First-principles data

* Ti₂Mo₃Si₄ (P2₁/c), germanium-for-silicon substitution (GeSi) (next to 4 Mo, 1 Si and 4 Ti), substitution level 1/16: r²SCAN ΔE_sub 0.55 eV
* PdSeO₃, phosphorus-for-oxygen substitution (PO) (3-fold site) in a sheet, substitution level 1/18: HSE03 calculated widest band gap in the vicinity of the Fermi level 1.800 eV, calculated occupied-unoccupied gap 1.800 eV, total spin moment ms of the cell 1 μ_B, maximum atom-resolved spin moment 0.168 μ_B
* Ti5In2Sb (I4/mmm), neutral Ti vacancy (next to 4 Sb and 8 Ti), 32-atom cell: r²SCAN+SOC density of states within about 0.4 eV of the Fermi energy 0.915 states/eV per atom
* Hf₂RuPdBi₂ (010) (I4̄2d), 6.8 Å thick layer: GGA-PBEsol workfunction 4.08 eV
* CuAu-ordered CuInS2 (P-4m2), Si substituting for S, 1 in 16: r²SCAN+SOC calculated occupied-unoccupied gap 0.000 eV
* Ba₂Mn₂As₂O (C2/m), sulfur-for-oxygen substitution (SO), substitution level 1/4: DD-r²SCANH calculated widest band gap in the vicinity of the Fermi level 1.604 eV, calculated occupied-unoccupied gap 1.604 eV, total spin moment ms of the cell 0.000 μ_B, maximum atom-resolved spin moment 4.104 μ_B
* W5GeSi9 (I4mm): GGA-PBEsol density of states within about 0.4 eV of the Fermi energy 0.143 states/eV per atom, VRH shear modulus G 195.1 GPa, polycrystalline Young's modulus (Hill) 455.4 GPa, stiffness matrix element C11 435.1 GPa, stiffness matrix element C12 124.3 GPa, stiffness matrix element C13 99.71 GPa
* Ir₄Ni₅ (I4/mmm), neutral vacancy on the nickel sublattice (VNi) (next to 8 Ir and 4 Ni), 27-site supercell, μ_Ni at the Ni-rich limit: r²SCAN+rVV10 formation enthalpy 1.37 eV
* ScAgP₂Se₆ (P3̄1c), two-dimensional structure, 4 ML: TASK (remark: doubtful: the cell may not be fully relaxed) EA 3.64 eV
* full-Heusler MnCo₂Al, zinc-for-manganese substitution (ZnMn), substitution level 1/8: r²SCAN cell parameter a 5.680 angstrom, mean distance between the dopant and its 8 nearest neighbours 2.441 angstrom, relative variation of the volume per atom 0.992 %
* Co₂PtNi₂ (001) (C2/m), 12.1 Å thick layer: r²SCAN density of states within about 0.2 eV of the Fermi energy 0.920 states/eV per atom, spin polarization ratio near the Fermi energy -69.23 %, maximum atom-resolved spin moment 2.144 μ_B
* SrInClBr₂ (010) (P2₁/m), 9.4 Å thick layer: HSE12+SOC calculated minimum direct band gap 4.500 eV
* CaMg₂AsSb (P3m1), neutral magnesium self-interstitial (Mgᵢ), 45 atoms per supercell, pure elements as reference: LAK (remark: doubtful: it includes the strain energy of another functional's geometry) formation enthalpy 2.39 eV
* IrCo₇Si₈ (R3), iron-for-cobalt substitution (FeCo) (site 3 of 3), substitution level 1/14: r²SCAN cell parameter a 6.273 angstrom, lattice parameter c 15.40 angstrom, mean distance between the dopant and its 13 nearest neighbours 2.538 angstrom, relative variation of the volume per atom 0.119 %
* Pt₅Ga₃ (Pbam): PET-OMat-S (machine-learned potential) atomic volume 15.3 Å^3/atom [experiment: Pt5Ga3 (Cmmm): volume 14.74 Å³/atom (diffraction)]
* C15 NbCr₂, bismuth-for-chromium substitution (BiCr), substitution level 1/16: r²SCAN cell parameter a 7.000 angstrom, mean distance between the dopant and its 6 nearest neighbours 2.663 angstrom, relative variation of the volume per atom 3.763 %